Simulation summary

Within PET-OMAD-S (machine-learned potential), ScInN2 [R-3m] (-2% biaxial strain in the (0001) plane) is found to have an energy relative to the unstrained cell of 12.93 meV/atom and a mean in-plane stress, positive in tension of -8.944 GPa.
Li2MnMo3O8 [P6_3mc] was studied in MACE-MPA-0 (machine-learned potential) (remark: doubtful: it relaxed to a cell whose proportions differ from the given one's by over 8%), where its lowest optical phonon at the zone centre (negative if imaginary) equals 42.25 cm⁻¹.
Within DFT (PBE), ZrTe [P-6m2] (-0.75% biaxial strain in the (0001) plane) is found to have a strain normal to the (0001) plane of 0.649 %.
D022-TiGa3 was studied in DFT-LDA, where its density of states within about 0.2 eV of the Fermi level equals 0.359 states/eV per atom and its mean Fermi velocity equals 5.492 10⁵ m/s.
Within AM05, TiO2 [P3_121] (+1% uniaxial strain along [11-20]) (remark: doubtful) is found to have a hole mass (harmonic mean over directions) of 1.658 m_e. In experiments on unstrained TiO2 (anatase, I41/amd), the hole mass is 0.8 m_e.
Within r2SCAN meta-GGA, GaBSb2 [R3m] (on the lattice of InBSb2) is found to have a mean distance to the nearest neighbour of 2.477 Å and a mean distance from the Ga site to its 4 nearest neighbours of 2.678 Å.
Within DFT (PBEsol), InGa2AlO6 [Cm] (-1.5% biaxial strain in the (010) plane) is found to have an energy relative to the unstrained cell of 5.471 meV/atom and a mean in-plane stress, positive in tension of -4.960 GPa.
Within DFT (PBEsol), HfZrO4 [Pmmn] (+1.6% uniaxial strain along [100]) is found to have a volume of 11.0 Å³/atom.
La2GaAlO6 [P4/mmm] was studied in DFT (PBEsol), where its formation energy equals -3.10 eV/atom.
Hg3PO4I [P2_13] was studied in DFT-LDA, where its computed band gap equals 1.70 eV.
Within r2SCAN meta-GGA, YGaAl2N4 [C2/m] (+1% uniaxial strain along [100], other dimensions held) is found to have a mean electron effective mass of 0.48 m_e.
Within DFT (PBE), skutterudite EuOs4Sb12 is found to have a density of states within about 0.4 eV of the Fermi level of 0.567 states/eV per atom, a spin polarisation near the Fermi level of 27.67 % and a largest spin moment on one atom of 6.806 μB.
In3GaP2As2 [P-4m2] was studied in PBE+D3, where its volume equals 26.1 Å³/atom.
15R-ZnS [R3m] was studied in DFT (PBEsol), where its volume equals 19.2 Å³/atom. In the lab, ZnS (R3m) shows a volume of 19.85 Å³/atom (15-layer polytype, diffraction).
MgZn2O3 [P3m1] was studied in DFT (PBE), where its volume equals 12.3 Å³/atom.
Hf2CN [R-3m] (+1% biaxial strain in the (11-20) plane) was studied in PET-MAD-S 1.6 (machine-learned potential), where its energy relative to the unstrained cell equals 3.676 meV/atom and its mean in-plane stress, positive in tension equals 4.709 GPa.
Within DFT (PBE), Li2H2SbCl [Pm] is found to have a volume of 19.1 Å³/atom.
Within r2SCAN meta-GGA, Ni2VCr3O8 [Cm] is found to have a computed gap between filled and empty bands at the mesh's k-points, which can be wider than the band gap (0 if under 0.1 eV) of 0.00 eV.
PbZnSe2 [P3m1] was studied in DFT (PBEsol), where its density equals 6.153 g/cm³, its mean distance to the nearest neighbour equals 2.560 Å, its lattice constant a equals 4.052 Å, its lattice constant c equals 8.173 Å and its mean distance from the Pb site to its 4 nearest neighbours equals 2.956 Å.
Within PBE+U, NaMnAlF6 [P321] is found to have a volume of 12.5 Å³/atom.
Within DFT (PBE), ZrMoN2 [P-3m1] is found to have a formation energy of -0.83 eV/atom.
Ga3AlPSb3 [P3m1] was studied in DFT (PBE), where its density of states within about 0.2 eV of the Fermi level equals 0.059 states/eV per atom.
Within MACE-MPA-0 (machine-learned potential), HfTi2N3 [P-3m1] (+1.6% biaxial strain in the (11-20) plane, other dimensions held) is found to have an energy relative to the unstrained cell of 9.504 meV/atom and a mean in-plane stress, positive in tension of 8.909 GPa.
Within r2SCAN meta-GGA, Pd3Nb2Se8 [Pbam] (-1% biaxial strain in the (001) plane) is found to have a volume of 23.0 Å³/atom.
Within DFT-LDA, rutile ZnF2 [P42/mnm] (+1.6% biaxial strain in the (001) plane) is found to have a computed smallest direct gap of 3.230 eV. As measured, unstrained ZnF2 (P42/mnm) has a band gap of 7.0 eV.
Within MACE-MPA-0 (machine-learned potential), VSSe [P-3m1] (remark: doubtful: it includes the strain energy of another functional's geometry) is found to have a formation energy of -0.75 eV/atom.
Within r2SCAN meta-GGA, Ba2RuMnBi4 [I-4m2] (+1.5% biaxial strain in the (001) plane) (remark: doubtful) is found to have a density of states within about 0.2 eV of the Fermi level of 0.969 states/eV per atom.
Within MACE-MPA-0 (machine-learned potential), MgFeTe2 [P-4m2] (remark: not the ground state) is found to have a shear modulus (Hill average) of 14.26 GPa, a Young's modulus (Hill average) of 38.40 GPa, an elastic constant C11 of 66.79 GPa, an elastic constant C12 of 26.01 GPa, an elastic constant C13 of 34.53 GPa and an elastic constant C33 of 51.77 GPa.
Na3GaO3 [C2/m] was studied in DFT (PBEsol), where its density equals 3.266 g/cm³, its mean distance to the nearest neighbour equals 2.024 Å, its lattice constant a equals 6.443 Å, its lattice constant b equals 10.20 Å, its lattice constant c equals 5.838 Å and its β of the conventional cell equals 98.37 °.
epsilon-Hf3N2 was studied in RPBE, where its volume equals 14.3 Å³/atom.
Within DFT (PBE), CuPt-ordered In2AsSb is found to have a formation energy of -0.16 eV/atom.
Within r2SCAN meta-GGA, In5GaAl2N8 [Cm] (-3.6% biaxial strain in the (001) plane, other dimensions held) is found to have a mean electron effective mass of 0.15 m_e.